First-principles data

Sn3Fe2La9 in No. 164 by PET-OMat-S (machine-learned potential) (remark: without LO-TO splitting) → ω_max(Γ) 164 cm-1
Ru3CoMn2Ca3As6 in No. 22 by MACE-MPA-0 (machine-learned potential) (remark: without LO-TO splitting) → ω_max(Γ) 251 cm-1
Al2Fe6O in No. 225 by PBEsol (remark: without LO-TO splitting) → ω_max(Γ) 439 cm-1
LiMgP in No. 129 by PBEsol (remark: without LO-TO splitting) → ω_max(Γ) 455 cm-1
carbon disulphide in No. 136, under biaxial strain of +2.25% in the (001) plane by vdW-DF (remark: without LO-TO splitting) → ω_max(Γ) 1486 cm-1 [lab value: unstrained CS2 (Cmce): highest zone-centre phonon = 1530 cm⁻¹ (ATR infrared)]
Cu3Mg in No. 59 by EAM (force field) (remark: doubtful: it relaxed to a cell whose proportions differ from the given one's by over 8%; without LO-TO splitting) → ω_max(Γ) 320 cm-1
Au4Ag2Cd3 in C2/m by r2SCAN (remark: without LO-TO splitting) → ω_max(Γ) 156 cm-1
C3H9Br2IS in No. 15 by PBEsol (remark: without LO-TO splitting) → ω_max(Γ) 3070 cm-1
Zn3HgCdO5 in No. 160 by MACE-MPA-0 (machine-learned potential) (remark: without LO-TO splitting) → ω_max(Γ) 548 cm-1
Pt7Ge2Si2 in No. 156 by PET-MAD-S 1.6 (machine-learned potential) (remark: without LO-TO splitting) → ω_max(Γ) 393 cm-1
PdCo4Fe in No. 156 by EAM (force field) (remark: without LO-TO splitting) → ω_max(Γ) 306 cm-1
MnRb2I4 in No. 139 by MACE-MPA-0 (machine-learned potential) (remark: not the ground state; without LO-TO splitting) → ω_max(Γ) 105 cm-1
SiGe11 in No. 21 by GFN1-xTB (tight binding) (remark: without LO-TO splitting) → ω_max(Γ) 304 cm-1
Sc2In3Al2N7 in I4mm by PET-OMat-S (machine-learned potential) (remark: without LO-TO splitting) → ω_max(Γ) 751 cm-1
CoZnRbH6 in No. 149 by r2SCAN (remark: without LO-TO splitting) → ω_max(Γ) 1877 cm-1
Re4S2Te3Se3 in Pm by rVV10 (remark: without LO-TO splitting) → ω_max(Γ) 376 cm-1
V2MgO2F8 in No. 12 by PET-OMAD-S+D3(BJ) (machine-learned potential) (remark: without LO-TO splitting) → ω_max(Γ) 1110 cm-1
Sc3In2N5 in Immm by PET-MAD-S 1.6 (machine-learned potential) (remark: without LO-TO splitting) → ω_max(Γ) 640 cm-1
Zn2PtCe in No. 63 by PET-OMat-S (machine-learned potential) (remark: without LO-TO splitting) → ω_max(Γ) 185 cm-1
lithium hydrogen selenide in No. 26, at the lattice parameters of LiHS by PBEsol (remark: without LO-TO splitting) → ω_max(Γ) 2294 cm-1
CdLiKS2 in No. 12 by SevenNet-0 (machine-learned potential) (remark: without LO-TO splitting) → ω_max(Γ) 335 cm-1
Sb4AlN3As2 in Cm by PET-OMAD-S (machine-learned potential) (remark: without LO-TO splitting) → ω_max(Γ) 752 cm-1
Li2CdSiTe4 in No. 121 by r2SCAN (remark: without LO-TO splitting) → ω_max(Γ) 379 cm-1
Sc4IrCu3 in P4/mmm by MACE-MPA-0 (machine-learned potential) (remark: without LO-TO splitting) → ω_max(Γ) 230 cm-1
Hg3BeSe2Te2 in No. 35 by PBEsol (remark: without LO-TO splitting) → ω_max(Γ) 456 cm-1
C4F12O5Sb2 in No. 15, under 4 GPa pressure by rVV10 (remark: without LO-TO splitting) → ω_max(Γ) 1579 cm-1
Cs2RbIrO6 in Fm-3m by PBEsol (remark: without LO-TO splitting) → ω_max(Γ) 782 cm-1
AuV5C2 in No. 71 by PBEsol (remark: without LO-TO splitting) → ω_max(Γ) 672 cm-1
In2PAs in No. 156 by GFN1-xTB (tight binding) (remark: without LO-TO splitting) → ω_max(Γ) 342 cm-1
ZrWSTe3 in No. 156 by rev-vdW-DF2 (remark: without LO-TO splitting) → ω_max(Γ) 268 cm-1
HfSn2S4Se2 in P-3m1 by MACE-MPA-0+D3(BJ) (machine-learned potential) (remark: without LO-TO splitting) → ω_max(Γ) 324 cm-1
Cu4SnSb in P4mm by r2SCAN (remark: without LO-TO splitting) → ω_max(Γ) 194 cm-1